{"formula": "grattarolaite (Fe3PO7)", "case": "biaxially strained by -2.25% in the (0001) plane, cell otherwise fixed", "observed": "unstrained Fe3PO7 (rhombohedral, non-centrosymmetric, R3m): ordered moment 4.3 μB (powder, for Fe)", "xc": "PBEsol", "remark": "not the ground state", "largest spin moment on one atom [μB]": 3.677, "energy relative to the unstrained cell [meV/atom]": 10.52, "mean in-plane stress, positive in tension [GPa]": -6.579}
{"formula": "TlRbBr4", "sg": "P2_1/c, #14", "xc": "WC", "remark": "doubtful: it includes the strain energy of another functional's geometry", "formation energy [eV/atom]": -1.01}
{"formula": "Ga2NP", "sg": "Cm, #8", "case": "uniaxial [001] strain of +0.5%", "xc": "PBEsol", "lattice constant a [Å]": 12.91, "lattice constant b [Å]": 3.513, "lattice constant c [Å]": 6.111, "density [g/cm³]": 4.968, "mean distance to the nearest neighbour [Å]": 2.074, "shortest distance from P to its first shell of neighbours [Å]": 2.251}
{"formula": "BiSbSe4", "sg": "P-6m2", "xc": "LDA", "remark": "doubtful: it includes the strain energy of another functional's geometry", "formation energy [eV/atom]": -0.01}
{"formula": "MoTaSSe3", "sg": "P3m1, #156", "case": "+2% (0001) biaxial strain", "xc": "PBE+D3(BJ)", "lattice constant a [Å]": 3.388, "lattice constant c [Å]": 12.40, "density [g/cm³]": 7.358, "mean distance to the nearest neighbour [Å]": 2.532, "shortest distance from Ta to its first shell of neighbours [Å]": 2.472, "longest distance from Ta to its first shell of neighbours [Å]": 2.602}
{"formula": "lithium metaarsenate", "sg": "R-3c, #167", "case": "+1.5% (0001) biaxial strain", "xc": "PBEsol", "calculated band gap [eV]": 2.35}
{"formula": "Ni3CoGe2Si2", "sg": "Pm, #6", "xc": "PBEsol", "shortest distance from Co to its first shell of neighbours [Å]": 2.242, "longest distance from Co to its first shell of neighbours [Å]": 2.729}
{"formula": "Al3NPAs", "sg": "P3m1", "xc": "PBEsol", "formation energy [eV/atom]": -0.49}
{"formula": "SnGe4Si7", "sg": "Cm, #8", "case": "+2.25% [010] uniaxial strain, lateral dimensions fixed", "xc": "r²SCAN", "mean electron effective mass [m_e]": 0.30}
{"formula": "Pd2Ni2GeSi3", "sg": "Pm", "case": "+3% biaxial strain in the (001) plane", "xc": "rSCAN", "density of states within about 0.2 eV of the Fermi level [states/eV per atom]": 0.247}
{"formula": "CSi3", "sg": "P3m1, #156", "case": "uniaxial [0001] strain of +2.4%", "xc": "Tersoff (force field)", "volume [Å³/atom]": 14.6}
{"formula": "ordered Ge0.25Si0.75", "sg": "R3m, #160", "case": "-0.75% (0001) biaxial strain", "xc": "PBEsol", "energy relative to the unstrained cell [meV/atom]": 1.568, "mean in-plane stress, positive in tension [GPa]": -1.592}
{"formula": "Hf3ZrCAs3", "sg": "Amm2", "xc": "PBEsol", "remark": "doubtful: it includes the strain energy of another functional's geometry", "formation energy [eV/atom]": -0.95}
{"formula": "rutile GeO2", "sg": "P42/mnm", "case": "at 7.5 GPa", "observed": "GeO2 (P42/mnm) at ambient pressure: volume 9.23 Å³/atom (diffraction)", "xc": "PBE+D3", "volume [Å³/atom]": 9.4}
{"formula": "hafnium diselenide", "sg": "Pca2_1, #29", "observed": "HfSe2 (P-3m1): band gap 1.1 eV", "xc": "HSE06", "calculated band gap [eV]": 1.47}
{"formula": "TiPbO2Te", "sg": "P4/mmm, #123", "xc": "SevenNet-l3i5 (machine-learned potential)", "volume [Å³/atom]": 19.1}